{"compound": "Hf2ZrN4", "space_group": "Cmcm", "method": "HSE06", "cell volume per atom [Å^3/atom]": 12}
{"compound": "SbTeSe", "space_group": "C2/m", "method": "r2SCAN+D4", "cell volume per atom [Å^3/atom]": 31}
{"compound": "Ba4InSbO8", "space_group": "Cmmm", "method": "r2SCAN+rVV10", "cell volume per atom [Å^3/atom]": 16}
{"compound": "Zr4Si3Sb5", "space_group": "P-4m2", "method": "r2SCAN", "cell volume per atom [Å^3/atom]": 21}
{"compound": "LuAg16In7B8S32", "space_group": "I-4", "method": "HSE06", "cell volume per atom [Å^3/atom]": 20}
{"compound": "Li2HgSnTe4", "space_group": "I-42m", "method": "r2SCAN+rVV10", "cell volume per atom [Å^3/atom]": 32}
{"compound": "Ba2NdBiO6", "space_group": "C2/m", "method": "r2SCAN", "cell volume per atom [Å^3/atom]": 17}
{"compound": "CdInBr3", "space_group": "Pnma", "method": "r2SCAN+rVV10", "cell volume per atom [Å^3/atom]": 30}
{"compound": "Sr15Cu8ZnIr8O48", "space_group": "P1", "method": "r2SCAN+U", "cell volume per atom [Å^3/atom]": 12}
{"compound": "Li4Ge5O12", "space_group": "P-1", "measured": "volume 9.88 Å³/atom (diffraction)", "method": "r2SCAN", "cell volume per atom [Å^3/atom]": 10}
{"compound": "PtICl", "space_group": "R-3m", "method": "r2SCAN+rVV10", "cell volume per atom [Å^3/atom]": 29}
{"compound": "barium tritelluride", "space_group": "P-42_1m", "method": "r2SCAN", "cell volume per atom [Å^3/atom]": 36}